Task: estimate the GGA-PBE result for CaCdSn2 (space group Amm2).
Answer: formation enthalpy -0.26 eV atom⁻¹

Task: estimate the r²SCAN+D3(BJ) result for K2SnBrClI4 (space group I4mm).
Answer: hole conductivity effective mass (directional harmonic mean) 0.822 mₑ

Task: estimate the PET-OMat-S (machine-learned potential) result for HfSnSe4 (space group P-4m2) (at 0.5 GPa).
Answer: average volume per atom 25.4 Å3/atom

Q: What does MACE-MPA-0 (machine-learned potential) give for Nb3TiO8 (space group C2/m)?
A: The average volume per atom is 11.9 Å3/atom.

Q: What does PET-MAD-S 1.6 (machine-learned potential) give for Au2SnSe3 (space group Imm2)?
A: The formation enthalpy is -0.10 eV atom⁻¹.

Q: What does GGA-PBEsol give for PbHgSeTe (space group R3m) (at 1 GPa)?
A: The electronic DOS in a window of about ±0.2 eV centered on the Fermi energy is 0.287 states/eV per atom and the average band velocity magnitude at EF is 6.144 10⁵ m/s.

Task: estimate the rev-vdW-DF2 result for Si2GeO6 (space group C2) ((001) in-plane biaxial strain of +1.6%) (remark: doubtful).
Answer: hole conductivity effective mass (directional harmonic mean) 3.234 mₑ

Task: estimate the SCAN result for t-Se.
Answer: average volume per atom 28.2 Å3/atom
In experiments on Se (P3121), the volume is 27.10 Å³/atom (diffraction).

Task: estimate the RPBE result for rock-salt InN (space group Fm-3m) (+2.4% biaxial strain in the (001) plane).
Answer: average volume per atom 13.9 Å3/atom
Measurements on unstrained InN (P63mc) find a volume of 15.39 Å³/atom (diffraction).

Task: estimate the PET-OMAD-S (machine-learned potential) result for the aluminum oxide Al2O3 (space group R3m) ((0001) in-plane biaxial strain of -3%).
Answer: average volume per atom 8.7 Å3/atom
Experimentally, unstrained Al2O3 (R-3c) has a volume of 8.50 Å³/atom (diffraction).

Task: estimate the GGA-PBEsol result for a two-dimensional structure of Ge2SSe.
Answer: ionization potential 4.77 eV

Q: What does GGA-PBEsol give for Pb6SiC5 (space group Cm)?
A: The average volume per atom is 20.7 Å3/atom.

Task: estimate the GGA-PBEsol result for CuPt-ordered InGaP2 (+0.5% axial strain in the [0001] direction).
Answer: electron effective mass m* 0.08 mₑ
In the lab, InGaP2 (partially ordered, R3m) shows an electron mass of 0.08 m_e (film, from linear shift of interface free-electron to acceptor line in GaAs/InGaP2 heterostructure, magneto-photoluminescence).

Q: What does PET-OMAD-S (machine-learned potential) give for In2GaP2As (space group Imm2)?
A: The average volume per atom is 24.4 Å3/atom.

Q: What does GGA-PBE give for the lithium aluminum oxide LiAlO2 (space group P3m1)?
A: The lattice constant a is 3.065 Å, the lattice parameter c is 5.050 Å, the density ρ is 2.664 g/cc and the avg. NN distance rNN is 1.783 Å.
Measurements on LiAlO2 (γ, P41212) find a density of 2.615 g/cm³.

Task: estimate the LDA result for PtS2 (space group P-3m1).
Answer: bulk elastic modulus 86 GPa

Task: estimate the GGA-PBEsol result for the Eu-Ga-Al compound EuGaAl3 (space group I-4m2).
Answer: net magnetization 1.38 μB/atom

Task: estimate the LDA (VWN) result for a two-dimensional structure of lead tin selenide PbSnSe3.
Answer: electronic DOS in a window of about ±0.2 eV centered on the Fermi energy 0.375 states/eV per atom

Task: estimate the GGA-PBEsol result for rock-salt LaS (space group Fm-3m).
Answer: electronic DOS in a window of about ±0.2 eV centered on the Fermi energy 0.547 states/eV per atom, average band velocity magnitude at EF 7.215 10⁵ m/s, G_VRH 43.33 GPa, Hill-averaged Young's modulus 112.1 GPa, elastic stiffness coefficient c11 221.9 GPa and elastic stiffness coefficient c12 24.66 GPa

Task: estimate the PET-OMat-S (machine-learned potential) result for Si3C2Ge (space group Imm2) ((001) in-plane biaxial strain of -4.5%).
Answer: E(ε) − E(0) 46.08 meV per atom and mean in-plane stress σ∥ (positive = tensile) -12.81 GPa

Task: estimate the MACE-MPA-0 (machine-learned potential) result for the Li-Au-Pb-Sn compound Li4Au2PbSn (space group R3m).
Answer: average volume per atom 18.1 Å3/atom

Task: estimate the GGA-PBEsol result for the mercury telluride HgTe (space group F-43m).
Answer: bulk elastic modulus 42 GPa
When it is measured, the bulk modulus is 47.59 GPa.

Task: estimate the RPBE result for the indium gallium nitride InGaN2 (space group P-4m2) (+1.8% [110]/[001] shear strain).
Answer: computed Eg^dir 0.196 eV
In the lab, In0.5Ga0.5N (alloy, wurtzite, P63mc) shows a band gap of 1.75 eV (film, 295 K, optical absorption).

Q: What does PET-OMat-S+D3(BJ) (machine-learned potential) give for MgSe2O5 (space group C2/c) (+1.2% axial strain in the [001] direction)?
A: The average volume per atom is 13.5 Å3/atom.